- Hf2OTi (Cc), with the lattice vectors of Hf2ZrO: PBEsol bulk elastic modulus 111 GPa
- Ag3S4TlZr (P-43m): r2SCAN bulk elastic modulus 36 GPa
- Al2CrFe5 (I4/mmm): LDA bulk elastic modulus 236 GPa
- ω-tungsten diboride: PET-OMAD-S (machine-learned potential) bulk elastic modulus 308 GPa; vs experiment: bulk modulus 349 GPa (powder, ultrasonic)
- Pb2U (Cmmm): PET-OMat-S (machine-learned potential) bulk elastic modulus 52 GPa
- AsFeHf (P-62m), with the lattice vectors of NbFeAs: PET-OMat-S (machine-learned potential) bulk elastic modulus 206 GPa
- TiIrCu4 (F-43m): HSE06 bulk elastic modulus 185 GPa
- CeCoAs2 (P4/nmm): PET-OMat-S (machine-learned potential) bulk elastic modulus 86 GPa
- CdS2Sn (P-3m1), with the lattice vectors of SnHgS2: PBEsol bulk elastic modulus 19 GPa
- C4H4I2HgN2 (C2/c): r²SCAN+D3(BJ) bulk elastic modulus 9 GPa
- AsIn5P4 (R-3m): MACE-MPA-0 (machine-learned potential) bulk elastic modulus 76 GPa
- CaP6Pt (C2/m): r2SCAN bulk elastic modulus 52 GPa
- LaP4ScY2 (Imma), Imma chemical order, 62% hetero-pairs: PET-OMat-S (machine-learned potential) bulk elastic modulus 80 GPa
- Al4Rh2Ru (R3m): MACE-MPA-0 (machine-learned potential) bulk elastic modulus 133 GPa
- O3PbPt (Cmcm): PBEsol (remark: doubtful: two programs disagree under PBEsol) bulk elastic modulus 129 GPa
- Cl6InRbZn (P312), with the lattice vectors of CsZnInCl6: SevenNet-0 (machine-learned potential) bulk elastic modulus 14 GPa
- N6Sr (P21/m): PBEsol bulk elastic modulus 45 GPa; vs experiment: N6Sr (Fddd): bulk modulus 49.1 GPa
- Pt5Zn3 (Cmmm): MACE-MPA-0 (machine-learned potential) bulk elastic modulus 187 GPa
- Au3Cu (I4/mmm): HSE06 bulk elastic modulus 142 GPa
- HfNiSi3 (P2/m): PBEsol bulk elastic modulus 162 GPa
- Co3CuW2 (R-3m): PBEsol bulk elastic modulus 294 GPa
- CrN6Zr5 (C2/m): PBEsol (remark: not the ground state) bulk elastic modulus 263 GPa
- Co7Pd3 (C2/m): PET-OMat-S (machine-learned potential) bulk elastic modulus 167 GPa
- W8Zn (I4/mmm): PET-OMat-S (machine-learned potential) bulk elastic modulus 256 GPa